{"formula": "tetragonal Al2Ru(1 1 0) slab", "sg": "I4/mmm", "case": "film 8.9 angstroms in thickness", "xc": "PBE", "mean distance to the nearest neighbour [Å]": 2.571, "distance between the film's outermost nuclei [Å]": 6.766, "shortest distance between two atoms [Å]": 2.532}
{"formula": "rhombohedral ordered In0.5Ga0.5Se", "sg": "R3m", "case": "free-standing 2D crystal, 2L", "xc": "LDA", "remark": "doubtful", "electron affinity [eV]": 4.8}
{"formula": "GaAl2BAs4", "sg": "Pm", "case": "neutral As vacancy (site 2 of 4), 32-atom cell, from the pure elements", "xc": "PBEsol", "remark": "doubtful: it includes the strain energy of another functional's geometry", "defect formation energy [eV]": 3.2}
{"formula": "trigonal ordered InSe0.5S0.5", "sg": "P-3m1", "case": "In_S×, -1.5% biaxial strain in the (0001) plane, 32-atom supercell", "xc": "PBE+D3(BJ)", "remark": "doubtful", "net spin moment of the cell [μB]": 0.121, "largest spin moment on one atom [μB]": 0.015}
{"formula": "monoclinic Pt3S2Se4", "sg": "C2/m", "case": "Se_S×, 27-atom supercell, elemental reference states", "xc": "rev-vdW-DF2", "defect formation energy [eV]": 0.1}
{"formula": "orthorhombic tetratantalum hafnium pentacarbide", "sg": "Immm", "case": "V_Ta× (site 1 of 2), 30-atom supercell", "xc": "PBE", "mean outward shift of the defect site's first shell of neighbours [Å]": 0.044, "largest shift of a host atom [Å]": 0.081}
{"formula": "trigonal ordered Hf0.25Zr0.75Se2", "sg": "P-3m1", "case": "free-standing 2D crystal, 1L nanosheet", "xc": "LDA", "ionization potential [eV]": 5.7}
{"formula": "SnSi2Ge3", "sg": "I-4m2", "case": "(100) surface, 8.1 Å film, hydrogen-capped", "xc": "HSE06", "ionization potential [eV]": 4.8}
{"formula": "titanium hydride", "case": "slab cut parallel to the (111) plane, ~10 Å thick, outermost H replaced by F", "xc": "PBEsol", "density of states within about 0.2 eV of the Fermi level [states/eV per atom]": 0.695}
{"formula": "orthorhombic BaCa2F6", "sg": "Immm", "xc": "PET-MAD-S 1.6 (machine-learned potential)", "shear modulus (Hill average) [GPa]": 30.46, "Young's modulus (Hill average) [GPa]": 80.47, "Poisson's ratio (Hill average)": 0.321, "longitudinal speed of sound in a polycrystal [km/s]": 5.408, "transverse speed of sound in a polycrystal [km/s]": 2.778, "elastic Debye temperature [K]": 371.6}
{"formula": "orthorhombic ordered Ge0.5Si0.5O2(1 1 0) slab", "sg": "C222_1", "case": "film 10.0 angstroms in thickness", "xc": "PBEsol", "electron affinity [eV]": 4.3}
{"formula": "tetragonal HfO4V", "sg": "P-42_1m", "xc": "PBEsol", "net moment [μB per atom]": 0.2}
{"formula": "monoclinic Ba3CdInSb4", "sg": "Cm", "xc": "SevenNet-0 (machine-learned potential)", "volume [Å³ per atom]": 37}
{"formula": "rhombohedral AsBeGeP(11-20) slab", "sg": "R3m", "case": "film 3.8 angstroms in thickness", "xc": "PET-OMat-S (machine-learned potential)", "surface energy [J/m²]": 0.6}
{"formula": "tetragonal Al2InSb3", "sg": "I-4m2", "xc": "r2SCAN", "lattice constant a [Å]": 4.463, "lattice constant c [Å]": 18.87, "density [g/cm³]": 4.719, "mean distance to the nearest neighbour [Å]": 2.708, "shortest distance between two atoms [Å]": 2.685}
{"formula": "monoclinic Al4AsP2Sb", "sg": "Pm", "xc": "PET-OMAD-S (machine-learned potential)", "volume [Å³ per atom]": 23}
{"formula": "Cu2AgSn", "sg": "Fm-3m", "xc": "optB88-vdW", "density of states within about 0.4 eV of the Fermi level [states/eV per atom]": 0.220}
{"formula": "orthorhombic CoPd(1 1 0) slab", "sg": "Pmmm", "case": "film 8.5 angstroms in thickness", "xc": "optB88-vdW", "work function [eV]": 5.1}
{"formula": "PtNi7", "sg": "C2/m", "case": "Pd substituting for Ni (site 4 of 4), 3.57% Pd", "xc": "PBEsol", "lattice constant a [Å]": 8.704, "lattice constant b [Å]": 5.027, "lattice constant c [Å]": 4.344, "mean distance from the doped site to its 12 nearest neighbours [Å]": 2.557, "change in volume per atom [%]": 1.267}
{"formula": "orthorhombic Al4TaTi", "sg": "Amm2", "xc": "SevenNet-l3i5 (machine-learned potential)", "lowest optical phonon at the zone centre (negative if imaginary) [cm⁻¹]": 135.3}
{"formula": "Ta2NbRu3", "sg": "P4/mmm", "case": "(110) surface, 6.5 Å film", "xc": "PW91", "density of states within about 0.2 eV of the Fermi level [states/eV per atom]": 0.777}
{"formula": "orthorhombic tantala(1 1 0) slab", "sg": "Cmmm", "case": "film 7.3 angstroms in thickness", "xc": "PBE0@PBE", "theoretical smallest direct gap [eV]": 6.058, "lab value": "bulk Ta2O5 (Amm2): band gap 4.0 eV (powder, diffuse reflectance)"}
{"formula": "AgHF2", "sg": "R-3m", "case": "(10-10) surface, 6.7 Å film", "xc": "PBE", "ionization potential [eV]": 6.4}
{"formula": "monoclinic ordered Hf0.4Zr0.6S2", "sg": "C2/m", "case": "free-standing 2D crystal, 2L", "xc": "vdW-DF-cx", "remark": "doubtful: differences from other cells or methods may come from unequal k-meshes, smearings or other settings", "hole mass (harmonic mean over directions) [m_e]": 0.254}